Calculated properties

tetragonal Ta3Si in I4/mmm; vdW-DF-cx; volume 16.7 Å³ per atom
hexagonal WCuSe2 in P6_3mc; DFT (PBEsol); volume 17.4 Å³ per atom
cubic SrMgIn2 in Fm-3m; HSE06 hybrid DFT; volume 27.8 Å³ per atom
trigonal MgCd3S4 in P3m1; DFT-LDA; volume 23.5 Å³ per atom
tetragonal GaNbO4 in I-4, ε_[110] = +1%, uniaxial; r2SCAN meta-GGA; volume 25.0 Å³ per atom [expt.: unstrained GaNbO4 (C2): volume 12.59 Å³/atom (diffraction)]
rhombohedral Ca2AuN in R-3m; DFT (PBEsol); volume 19.6 Å³ per atom [expt.: Ca2AuN (Cmcm): volume 19.89 Å³/atom (diffraction)]
cubic PdAl in P2_13; MEAM (force field); volume 13.6 Å³ per atom
tetragonal TiRhAg2 in I4/mmm; MACE-MPA-0 (machine-learned potential); volume 16.0 Å³ per atom
orthorhombic Hf6TeSe3 in Amm2, biaxial ε∥ = +0.5%, (001) plane; HSE06+D3(BJ); volume 20.8 Å³ per atom
triclinic BaAl2SiSe6 in P1; MACE-MPA-0 (machine-learned potential); volume 27.6 Å³ per atom
tetragonal VIr2Zn in P4/mmm, biaxial ε∥ = -1%, (001) plane; PET-OMat-S (machine-learned potential); volume 14.0 Å³ per atom
C54 TiGe2 in Fddd, +0.5% biaxial strain in the (001) plane; DFT (PBEsol); volume 15.6 Å³ per atom [expt.: unstrained TiGe2 (Fddd): volume 15.97 Å³/atom (diffraction)]
orthorhombic TiWCoCu in Pmmm, ε_[001] = -1%, uniaxial; OFR2; volume 13.0 Å³ per atom
tetragonal Ta7Ir in I4/mmm; HSE06 hybrid DFT; volume 17.3 Å³ per atom
MgLi2SnSe3Te in Cm; PET-OMat-S (machine-learned potential); volume 27.8 Å³ per atom
cubic TaTiWMo in F-43m; r2SCAN meta-GGA; volume 16.3 Å³ per atom
Y2CoPtC in P4/mmm; r2SCAN meta-GGA; volume 17.5 Å³ per atom
tetragonal Ga2AlAs3 in I-4m2, biaxial ε∥ = +1%, (001) plane; PET-OMAD-S (machine-learned potential); volume 23.0 Å³ per atom
hexagonal Fe2Ge; HSE12 (remark: doubtful); volume 13.8 Å³ per atom
Cs2CaMgF6 in Fm-3m; r2SCAN meta-GGA; volume 16.3 Å³ per atom
hexagonal SrPd2Ga3 in P6/mmm; DFT-LDA; volume 17.7 Å³ per atom
hexagonal NbAu2 in P6/mmm, external pressure of 12 GPa; r2SCAN meta-GGA; volume 16.3 Å³ per atom [expt.: NbAu2 (P6/mmm) at ambient pressure: volume 16.89 Å³/atom (diffraction)]
cubic MgScIrPt in F-43m; r2SCAN meta-GGA; volume 16.0 Å³ per atom
tetragonal MgNb2Rh3 in P4/mmm; DFT (PBEsol); volume 15.2 Å³ per atom
trigonal Rh3Zn2Sb in P-3m1, ε_[11-20] = +3%, uniaxial; DFT (PBEsol); volume 14.5 Å³ per atom
Ti2Cr in Cmcm, -1.5% biaxial strain in the (001) plane; SOGGA; volume 14.3 Å³ per atom
zinc-blende SnGe; SOGGA11; volume 28.7 Å³ per atom
rhombohedral MgHg2ZnSe4 in R3m, ε_[0001] = +2.4%, uniaxial; GAM; volume 29.7 Å³ per atom
triclinic SnC7Si4 in P1; GFN1-xTB (tight binding); volume 13.0 Å³ per atom
rhombohedral ZnGa4P4S in R3m; r2SCAN meta-GGA; volume 20.2 Å³ per atom
rhombohedral Zn2Ga3ScO8 in R-3m; DFT (PBEsol); volume 10.7 Å³ per atom
orthorhombic Mg2TiO4 in Pbam; SCAN+rVV10; volume 10.1 Å³ per atom